Simulation summary

With TPSSh, we obtain for Al4NP2As in Pm a volume of 18.0 Å3/atom. Calculations on Y3GaSe2 in Immm with HSE03 yield a volume of 24.5 Å3/atom. Calculations on BaCaPdGa in R3m with r2SCAN+SOC yield a volume of 33.3 Å3/atom. With PBEsol, we obtain for Cd3SnS3Te in R3m a volume of 27.5 Å3/atom. Calculations on InAl4PAs4 in Imm2 with r2SCAN yield a volume of 23.4 Å3/atom. Calculations on NaO3 (sodium ozonide) in P21 with HSE06 (remark: doubtful: it relaxed to a cell whose proportions differ from the given one's by over 8%) yield a volume of 13.6 Å3/atom. In the lab, NaO3 (Imm2) shows a volume of 13.33 Å³/atom (diffraction). With BEEF-vdW, we obtain for KYS2 in P-3m1 a volume of 26.9 Å3/atom. Experiment gives KYS2 (R-3m) a volume of 25.54 Å³/atom (293 K, diffraction). Calculations on Rb2Sb2STe2Se in P1 with r2SCAN yield a volume of 39.7 Å3/atom. With PBEsol, we obtain for NbRh in P4/mmm (+1.6% (100) biaxial strain) a volume of 15.6 Å3/atom. Experiment gives unstrained NbRh (P4/mmm) a volume of 15.38 Å³/atom (diffraction). Calculations on SnSiGe2 in P3m1 with r2SCAN yield a volume of 24.9 Å3/atom. With mBEEF, we obtain for VIrO4 in Cmmm a volume of 10.3 Å3/atom. With AM05, we obtain for MoIr2Al in P4/mmm a volume of 13.9 Å3/atom.